At the r2SCAN+rVV10 level, Cs₄Ti₃S₁₄ in C2/c shows a cell volume per atom of 27 Å3/atom. As measured, it has a volume of 26.74 Å³/atom (153 K, diffraction).
According to r2SCAN+rVV10, Ca₃InP in C2/m has a cell volume per atom of 30 Å3/atom.
At the r²SCAN level, Nb₄GaGeC₂ in P6̄m2 shows a cell volume per atom of 14 Å3/atom.
At the r2SCAN+rVV10 level, La₂MgAlTe₅ in Cmc2₁ shows a cell volume per atom of 30 Å3/atom.
According to r²SCAN, Sr₄PdZn₃ in Pmm2 has a cell volume per atom of 30 Å3/atom.
According to r2SCAN+rVV10, AlBr₃ in P2₁/c has a cell volume per atom of 32 Å3/atom. When it is measured, the volume is 33.86 Å³/atom (diffraction).
According to r²SCAN, Sc₄Rh₃Ga in P4/mmm has a cell volume per atom of 17 Å3/atom.
At the r2SCAN+rVV10 level, Rb₂I₂Br₅ in P1 shows a cell volume per atom of 38 Å3/atom.
According to r²SCAN, Heusler LiNi₂Ge has a cell volume per atom of 11 Å3/atom.
At the r2SCAN+rVV10 level, CsFe₄HC₁₃O₁₃ in Cc shows a cell volume per atom of 15 Å3/atom.
According to r²SCAN, MgCu₆Al₂ in C2/c has a cell volume per atom of 13 Å3/atom.
At the r2SCAN+U level, Sr₂CoScO₅ in P2₁ shows a cell volume per atom of 13 Å3/atom.